First-principles data

r2SCAN+rVV10 gives Cs1 Mn1 Te3 Y1 in Cmcm a calculated minimum vertical gap between the valence and conduction bands of 1.76 eV and a calculated fundamental gap including spin–orbit effects of 1.57 eV.

HSE06 gives Br1 F2 Nd1 in R-3m (remark: 4f levels left out) a calculated minimum vertical gap between the valence and conduction bands of 6.24 eV.

r²SCAN predicts that C2 Na1 O2 in P2<sub>1</sub>/c has a calculated minimum vertical gap between the valence and conduction bands of 2.89 eV.

GW (G0W0 from r2SCAN) predicts that B6 O18 Rh1 Sr6 Y1 in R-3 has a calculated minimum vertical gap between the valence and conduction bands of 4.92 eV, a spectral weight of the quasiparticle peak at the VBM of 0.77, a Z<sub>CBM</sub> of 0.78, a calculated fundamental gap including spin–orbit effects of 4.84 eV and a calculated lowest direct bandgap including spin-orbit interaction of 4.84 eV.

r²SCAN predicts that Cd1 O12 Pu3 Rb2 in P1 has a calculated minimum vertical gap between the valence and conduction bands of 0.94 eV and a calculated fundamental gap including spin–orbit effects of 0.65 eV.

HSE06 gives PuP2O6F2 in C2/m a calculated minimum vertical gap between the valence and conduction bands of 3.20 eV.

HSE06 predicts that O4 Os1 Rh1 in Cmmm has a calculated minimum vertical gap between the valence and conduction bands of 1.49 eV.

HSE06 gives F6 O1 Pb2 V1 in C2/c a calculated minimum vertical gap between the valence and conduction bands of 3.99 eV and a calculated fundamental gap including spin–orbit effects of 3.91 eV.

HSE06 gives C<sub>15</sub>H<sub>11</sub>BrO in P-1 a calculated minimum vertical gap between the valence and conduction bands of 2.99 eV and a calculated fundamental gap including spin–orbit effects of 2.99 eV.

HSE06 predicts that Ca3 O1 Si1 in Imma has a calculated minimum vertical gap between the valence and conduction bands of 0.59 eV, a calculated fundamental gap including spin–orbit effects of 0.58 eV and a calculated lowest direct bandgap including spin-orbit interaction of 0.58 eV. As measured, it has a band gap of 0.87 eV (powder, diffuse reflectance).

GW (G0W0 from r2SCAN) gives F6 Hf1 V1 in Fm-3m a calculated minimum vertical gap between the valence and conduction bands of 4.88 eV, a calculated fundamental gap including spin–orbit effects of 4.82 eV, a spectral weight of the quasiparticle peak at the VBM of 0.71 and a Z<sub>CBM</sub> of 0.87.

HSE06 predicts that Ba3 Cr1 O5 in I4/mcm has a calculated minimum vertical gap between the valence and conduction bands of 3.25 eV.

r2SCAN+rVV10 gives Fr4 P2 Zn1 in R-3m a calculated minimum vertical gap between the valence and conduction bands of 1.00 eV, a calculated fundamental gap including spin–orbit effects of 0.63 eV and a calculated lowest direct bandgap including spin-orbit interaction of 0.95 eV.

HSE06 predicts that Br1 I7 Nb3 in Cm has a calculated minimum vertical gap between the valence and conduction bands of 1.00 eV.

HSE06 gives K3VTe4 in I-43m a calculated minimum vertical gap between the valence and conduction bands of 1.30 eV, a calculated fundamental gap including spin–orbit effects of 1.13 eV and a calculated lowest direct bandgap including spin-orbit interaction of 1.13 eV.

HSE06 gives WHBr6 in P-1 a calculated minimum vertical gap between the valence and conduction bands of 1.18 eV.